Computed values

crystal; symmetry; case; theory; remark; result; expt.
cubic In4P3N; P-43m; -; MACE-MPA-0 (machine-learned potential); -; "highest zone-centre vibration of the computed cell 385.0 cm⁻¹; energy of mixing from InP and InN in the F-43m structure 87.85 meV/atom"; -
rhombohedral LaYGeI2; R3m; -; PET-MAD-S 1.6 (machine-learned potential); doubtful: it includes the strain energy of another functional's geometry; formation energy -1.56 eV per atom; -
trigonal CaMn2Sb2; P-3m1; neutral vacancy on the Sb sublattice, under -2.4% of biaxial strain in the (0001) plane (on the ordered crystal's own axes), 30-atom cell; LDA; -; "net spin moment of the cell 0.552 μB; largest spin moment on one atom 3.923 μB"; -
C54-TiSi2; -; (100) surface plane, 3.6 Å film; PBE; -; "mean distance to the nearest neighbour 2.460 Å; distance between the film's outermost nuclei 2.202 Å; shortest distance between two atoms 2.444 Å"; -
ordered Sb2Se1.5Te1.5; -; As at the Se position (6-fold site) in a sheet, 1 in 6; revTPSS; doubtful; "net spin moment of the cell 0.006 μB; largest spin moment on one atom 0.001 μB"; -
rhombohedral CdCl2; R-3m; nanosheet, 4 layers; HSE06@PBE; -; computed smallest direct gap 4.897 eV; bulk CdCl2 (R-3m): band gap = 6.4 eV (single crystal, near-normal-incidence reflectance)
MgZnTe2; P3m1; (11-20) surface, 13.4 Å film; PET-MAD-S 1.6 (machine-learned potential); -; surface energy 0.30 J/m²; -
WGeSi; -; (100) surface slab, about 8 Å thick, with V for the outermost Ge; LDA; -; "density of states within about 0.2 eV of the Fermi level 0.747 states/eV per atom; spin polarisation near the Fermi level 18.00 %; largest spin moment on one atom 0.678 μB"; -
BN; -; (10-10) surface slab, about 9 Å thick, with In for the outermost B; SCAN; -; electron affinity 4.51 eV; -
trigonal ordered Zr0.5Hf0.5SSe; P-3m1; neutral antisite Zr on the Hf sublattice, 24-atom cell, from the pure elements; PBE+D3(BJ); -; formation energy -0.03 eV; -
hexagonal Ti3Al; P6_3/mmc; Zn at the Al position, 1 in 6; PBEsol; -; "lattice constant a 5.672 Å; lattice constant c 4.609 Å; mean distance from the doped site to its 12 nearest neighbours 2.825 Å; change in volume per atom -0.473 %"; -
NiAs-type TiAs; P63/mmc; -; PBEsol; -; "lattice constant a 3.615 Å; lattice constant c 6.062 Å; density 5.945 g/cm³; mean distance to the nearest neighbour 2.579 Å; shortest distance between two atoms 2.579 Å"; a = 3.64, c = 6.15 Å (β, NiAs type)